Computed values

vdW-DF-C09 gives Mg3SnZr2O9 in Cmmm (at 12 GPa) a calculated smallest direct gap of 1.821 eV.

SevenNet-l3i5 (machine-learned potential) gives Ru2NiAl in Fm-3m, no. 225 (at 4 GPa) a volume of 13 Å³/atom.

r²SCAN gives IrSn4 in Ccce, no. 68 (+0.75% biaxial strain in the (001) plane) a volume of 23 Å³/atom. Experimentally, unstrained IrSn4 (I41/acd) has a volume of 22.66 Å³/atom (diffraction).

GGA-PBE gives Lu2Ni3Si5 in Ibam, no. 72 a density of states within about 0.4 eV of the Fermi level of 0.276 states/eV per atom.

WC+SOC gives TaNbC2 in P4/mmm, no. 123 (+1.5% uniaxial strain along [110]) a density of states within about 0.2 eV of the Fermi level of 0.345 states/eV per atom and a mean Fermi velocity of 8.331 10⁵ m/s.

GGA-PBEsol predicts that hcp Ru in P63/mmc (at 4 GPa) has a change in volume of -1.108 %.

GGA-PBE gives Cu2PBr in R3m, no. 160 a volume of 20 Å³/atom.

GGA-PBEsol gives PbSb2O6 in P-31m (+1.6% biaxial strain in the (10-10) plane) (remark: without LO-TO splitting) a highest zone-center phonon of 623 cm-1.

HSE06@PBE predicts that Rb5LiSe3 in P-62m, no. 189 (at 2 GPa) has a calculated band gap of 2.2 eV.

GW (G₀W₀@PBE) predicts that cubic perovskite lead metastannate (+2% uniaxial strain along [001]) has a calculated band gap of 2.6 eV. Experimentally, unstrained PbSnO3 (Fd-3m) has a band gap of 2.8 eV (powder, UV-vis diffuse reflectance).

GGA-PBEsol predicts that MgZn3O4 in P3m1, no. 156 (+2% uniaxial strain along [0001]) has a volume of 12 Å³/atom.

GGA-PBEsol predicts that HfZn2 in Fd-3m, no. 227 (on the lattice of HfW2) has a mean distance to the nearest neighbour of 2.820 Å and a mean distance from the Zn site to its 6 nearest neighbours of 2.667 Å.

r²SCAN gives WGeSi in Fdd2, no. 43 a density of 11.07 g/cm³, a mean distance to the nearest neighbour of 2.628 Å, a lattice constant a of 4.661 Å, a lattice constant b of 9.062 Å, a lattice constant c of 8.083 Å and a mean distance from the W site to its 10 nearest neighbours of 2.672 Å.

GGA-PBE predicts that Cu2In5 in I4/mmm (at 4 GPa) has a lattice constant a of 3.212 Å, a lattice constant c of 27.79 Å, a density of 8.120 g/cm³, a mean distance to the nearest neighbour of 2.927 Å, a shortest distance from In to its first shell of neighbours of 2.808 Å and a longest distance from In to its first shell of neighbours of 3.340 Å.

GGA-PBEsol predicts that WMo6 in Fmmm, no. 69 has a lattice constant a of 3.132 Å, a lattice constant b of 4.433 Å, a lattice constant c of 31.06 Å, a density of 11.70 g/cm³, a mean distance to the nearest neighbour of 2.712 Å and a shortest distance from W to its first shell of neighbours of 2.714 Å.

optB88-vdW predicts that tantalum disulphide (TaS2) in R-3m, no. 166 has a volume of 20 Å³/atom. When TaS2 (Fmm2) is measured, the volume is 35.06 Å³/atom (diffraction).